Computed values

cubic cesium tin bromide, +1.2% isotropic strain within the (111) plane
functional: LDA
theoretical Eg^dir: 0.351 eV

ordered SnS0.25Se0.75 in No. 6
functional: HSEsol
theoretical Eg^dir: 1.193 eV
measured: SnS0.25Se0.75 (alloy, Pnma): band gap 0.94 eV (300 K)